Simulation summary

When PbS (Fm-3m) is measured, the ionisation energy is 5 eV (photoemission threshold). When a (001)-oriented surface of galena (PbS) (14.7 Å thick) is calculated with LAK, the ionization potential is 4.4 eV. When a (100)-oriented surface of Na3VO4 (space group I-42m, tetragonal) (7.5 Å thick) is calculated with LDA, the ionization potential is 5.6 eV. When a (110)-oriented surface of C (space group Fd-3m, cubic) (slab thickness 3.8 Å, H-passivated) is calculated with vdW-DF-cx, the ionization potential is 4.0 eV. When the (001) surface of Si (space group Ia-3) (13.3 Å film, hydrogen-capped) is calculated with optB86b-vdW, the ionization potential is 4.4 eV. When a (100)-oriented surface of LaLuO3 (space group Pnma, orthorhombic) (9.0 Å thick) is calculated with PBE+D3(BJ), the ionization potential is 5.2 eV. We ran PBEsol on a (11-20)-oriented surface of NaYS2 (space group R-3m, rhombohedral) (7.9 Å thick) and found that its ionization potential is 5.0 eV. We ran HSEsol on a (001)-oriented surface of monoclinic HfO2 (7.8 Å thick) (remark: doubtful: the cells may differ in a second way, such as a distortion that only some of them made, so their differences needn't come from the stated change) and found that its ionization potential is 8.4 eV. Measurements on Ge2SSe (alloy, Pnma) find an ionisation energy of 5.6 eV (XPS). We ran HSE06@PBE on a free-standing 2D crystal of Ge2SSe (space group Pmc21, orthorhombic) (1 monolayer) and found that its ionization potential is 4.9 eV. We ran optB88-vdW on the (11-20) surface of GaAlB2N4 (space group P3m1) (7.2 Å film) and found that its ionization potential is 5.4 eV. We ran revTPSS on a (11-20)-oriented surface of MgHgTe2 (space group R3m, rhombohedral) (4.6 Å thick) and found that its ionization potential is 5.5 eV. When a free-standing 2D crystal of W2MoS6 (space group Cm, monoclinic) (2-layer-thick film) is calculated with LDA (remark: doubtful), the ionization potential is 5.6 eV. We ran LDA on a (11-20)-oriented surface of BeGeAs2 (space group R3m, rhombohedral) (7.6 Å thick) and found that its ionization potential is 5.1 eV. When a (10-10)-oriented surface of wurtzite SnC (space group P63mc, hexagonal) (slab thickness 9.2 Å, H-passivated) is calculated with PW91, the ionization potential is 4.5 eV. We ran PBEsol on a (11-20)-oriented surface of InBP2 (space group R3m, rhombohedral) (7.3 Å thick) and found that its ionization potential is 5.0 eV. When a free-standing 2D crystal of In2SeS (space group P-3m1, trigonal) (3-layer-thick film) is calculated with r²SCAN (remark: doubtful), the ionization potential is 5.9 eV. When a (11-20)-oriented surface of TiSiC2 (space group P63mc, hexagonal) (6.3 Å thick) is calculated with PBEsol, the ionization potential is 4.2 eV. We ran r²SCAN on a (11-20) surface slab of MgZn4S5 (thickness ≈ 8 Å, indices referred to the ordered cell) and found that its ionization potential is 6.5 eV. We ran r²SCAN+D3(BJ) on a free-standing 2D crystal of SnPtS2Se2 (space group P2/m, monoclinic) (2-layer-thick film) and found that its ionization potential is 6.1 eV. When a (11-20)-oriented surface of GaAl3As4 (space group P-3m1, trigonal) (5.6 Å thick) is calculated with PBE, the ionization potential is 5.0 eV. When SiO2 (amorphous) is measured, the ionisation energy is 9.4 eV. When a (0001)-oriented surface of quartz (SiO2) (space group P3221, trigonal) (16.3 Å thick) is calculated with r²SCAN, the ionization potential is 8.7 eV. We ran rSCAN on the (11-20) surface of SnGe2Se3 (space group P3m1) (8.0 Å film) and found that its ionization potential is 4.9 eV. When the Cl_I defect in a sheet of MgI2 (1 in every 24 substituted) is calculated with PBEsol, the ionization potential is 6.6 eV. We ran PBEsol on a free-standing 2D crystal of Sn2Pt2S7Se (space group Cm, monoclinic) (1 monolayer) (remark: doubtful) and found that its ionization potential is 6.4 eV. When a (110)-oriented surface of clausthalite (PbSe) (13.2 Å thick) is calculated with r²SCAN+rVV10, the ionization potential is 4.8 eV. When a free-standing 2D crystal of HfTiS4 (space group P2/m, monoclinic) (3-layer-thick film) is calculated with PBE+D3(BJ), the ionization potential is 6.0 eV. We ran HSE06@PBE on the (10-10) surface of Pb6S5Se (space group P-3m1) (7.4 Å film) and found that its ionization potential is 5.6 eV. Experimentally, AlN (P63mc) has an ionisation energy of 9.5 eV (air-exposed epitaxial film, unchanged after sputter and anneal, synchrotron ARUPS). When a (110)-oriented surface of cubic AlN (space group F-43m, cubic) (6.2 Å thick) is calculated with r²SCAN, the ionization potential is 5.9 eV. We ran PBE0@PBE on a free-standing 2D crystal of PbSnO2 (space group Imma, orthorhombic) (2-layer-thick film) and found that its ionization potential is 5.2 eV. When a (110) surface slab of InN (thickness ~11 Å, Al replacing the outermost In atoms) is calculated with PBE, the ionization potential is 5.2 eV. When a (010)-oriented surface of orthorhombic AgInS2 (16.3 Å thick) is calculated with HSE06@PBE, the ionization potential is 6.5 eV. When a free-standing 2D crystal of InGaSe2 (space group P3m1, trigonal) (2-layer-thick film) is calculated with PBE0@PBE (remark: doubtful), the ionization potential is 6.5 eV. We ran r²SCAN+D4 on a (010)-oriented surface of In2AlP2Sb (space group Imm2, orthorhombic) (6.4 Å thick) and found that its ionization potential is 4.8 eV.